Simulation summary

formula, symmetry, case, method, result, experiment
Sr3AlAs3, "Cmce, No. 64", -, r2SCAN+rVV10, atomic volume 28 Å^3/atom, "volume = 28.48 Å³/atom (200 K, diffraction)"
ordered Mg0.5Hg0.25Zn0.25S, "I-42m, No. 121", -, AFQMC on cohesion (against r2SCAN), AFQMC correction to the cohesive energy 0.03 eV per atom, -
Bi2In2Te5, "Cm, No. 8", -, HSEsol, enthalpy of formation -0.3 eV per atom, -
K2S, Fm-3m, (331) surface, r2SCAN+rVV10, E_surf 0.3 J/m2, -
Pb3GeTe4, "Pm-3m, No. 221", -, r2SCAN+rVV10, bulk modulus 46 GPa, -
Ni3In, P63/mmc, -, r2SCAN, magnetization M 0.0 μB/atom, -
Tm6Ni2Hg, "Immm, No. 71", -, r2SCAN, atomic volume 23 Å^3/atom, -
SrBi2O6, "P-31m, No. 162", -, r2SCAN, density 6.92 g/cm3; energy above the convex hull of competing phases 21 meV atom⁻¹; E_coh per atom 4.09 eV per atom, -
lithium magnesium germanate (Li2MgGeO4), "Pc, No. 7", -, DD-r2SCANH with spin-orbit coupling, calculated bandgap energy 8.0 eV, "Li2MgGeO4 (orthorhombic Pmn2_1, Pmn21): band gap = 5.47 eV (powder, 300 K, diffuse reflectance spectroscopy)"
AgBr2Cl, "Cm, No. 8", -, r2SCAN, enthalpy of formation -0.3 eV per atom, -
TiNb2C2, R-3m, (01-15) surface, r2SCAN, vacuum work function 4.3 eV, -
Lu2Cu2In, "P4/mbm, No. 127", -, r2SCAN+rVV10, magnetization M 0.0 μB/atom, -
K2Te, Fm-3m, -, r2SCAN, shear modulus G 7 GPa; Young's modulus 18 GPa, -
MnPdO4, "P21/c, No. 14", -, r2SCAN+U, bulk modulus 219 GPa, -
CeRuGe5, I4/mcm, -, r2SCAN, shear modulus G 70 GPa; Young's modulus 168 GPa, -
Ba2La2Cu2Ti2O11, "P4/mmm, No. 123", -, r2SCAN+U, enthalpy of formation -3.0 eV per atom, -